DFT results

optB86b-vdW gives orthorhombic SnTe (Pnma, orthorhombic) an atomic volume of 31.8 A^3/atom. In experiments on SnTe (Fm-3m), the volume is 31.55 Å³/atom (diffraction). r2SCAN+rVV10 gives the (121) surface of In4Te (I4/m) (remark: perhaps lowered by a distortion) an E_surf of 0.39 J/m2.